Simulation summary

Task: estimate the r²SCAN+rVV10 result for Ag2Nb2S5 in C2/m.
Answer: formation energy from the elements -0.8 eV atom⁻¹

Task: estimate the r²SCAN+U result for CuMgSnVO6 in P21/c.
Answer: formation energy from the elements -2.0 eV atom⁻¹

Task: estimate the DFT (r2SCAN) result for orthorhombic Ca2Au2O3 in Pmm2, #25.
Answer: formation energy from the elements -1.9 eV atom⁻¹

Q: What does r²SCAN+U give for monoclinic HoCdMnScO6 in Pm, #6?
A: The formation energy from the elements is -2.8 eV atom⁻¹.

Task: estimate the DFT (r2SCAN) result for orthorhombic FeBeSi in Pnma, #62.
Answer: formation energy from the elements -0.2 eV atom⁻¹

Task: estimate the r²SCAN+rVV10 result for tetragonal NbSeF2 in P4/mmm, #123.
Answer: formation energy from the elements -2.4 eV atom⁻¹

Q: What does r²SCAN+rVV10 give for LiYTeS in P3m1?
A: The formation energy from the elements is -1.8 eV atom⁻¹.

Task: estimate the r²SCAN+rVV10 result for monoclinic SnGeO4 in P2/c, #13.
Answer: formation energy from the elements -1.9 eV atom⁻¹

Task: estimate the r²SCAN+rVV10 result for TbSn3Bi5 in P3m1.
Answer: formation energy from the elements -0.2 eV atom⁻¹

Q: What does DFT (r2SCAN) give for triclinic Mg2BeSiBPN6 in P1, #1?
A: The formation energy from the elements is -1.2 eV atom⁻¹.

Task: estimate the DFT (r2SCAN) result for monoclinic Fe2(P2O7)Cl2 in C2, #5.
Answer: formation energy from the elements -1.9 eV atom⁻¹

Q: What does r²SCAN+rVV10 give for triclinic MgCO3·5H2O in P-1, #2?
A: The formation energy from the elements is -1.3 eV atom⁻¹.

Task: estimate the r²SCAN+U result for SrAcFeTaO6 in P-1.
Answer: formation energy from the elements -3.2 eV atom⁻¹

Q: What does DFT (r2SCAN) give for BaSrCrRuO6 in P63mc?
A: The formation energy from the elements is -2.4 eV atom⁻¹.

Q: What does DFT (r2SCAN) give for L12 Mn3Sb in Pm-3m, #221?
A: The formation energy from the elements is -0.1 eV atom⁻¹.

Q: What does r²SCAN+rVV10 give for monoclinic PtSi2P4 in P2/m, #10?
A: The formation energy from the elements is -0.3 eV atom⁻¹.

Task: estimate the r²SCAN+U result for Gd2VO5 in Pnma.
Answer: formation energy from the elements -3.4 eV atom⁻¹

Q: What does r²SCAN+rVV10 give for triclinic In2SiTe5 in P-1, #2?
A: The formation energy from the elements is -0.2 eV atom⁻¹.

Q: What does DFT (r2SCAN) give for Li5Ni3N3 in P-62m?
A: The formation energy from the elements is -0.4 eV atom⁻¹.

Task: estimate the DFT (r2SCAN) result for tetragonal YThCoC2 in I4mm, #107.
Answer: formation energy from the elements -0.3 eV atom⁻¹

Q: What does DFT (r2SCAN) give for tetragonal NaRuO2F2 in I-42m, #121?
A: The formation energy from the elements is -1.9 eV atom⁻¹.

In experiments on V2O5 (Pmmn), the formation enthalpy is -1550 kJ/mol (298 K, Kubaschewski thermochemical tables).
Q: What does DFT (r2SCAN) give for monoclinic V2O5 in P21/c, #14?
A: The formation energy from the elements is -2.5 eV atom⁻¹.

Task: estimate the DFT (r2SCAN) result for tetragonal Mg3IrO5 in P-421m, #113.
Answer: formation energy from the elements -2.2 eV atom⁻¹

Task: estimate the DFT (r2SCAN) result for orthorhombic Y2MnNi2Ge5 in Ibam, #72.
Answer: formation energy from the elements -0.6 eV atom⁻¹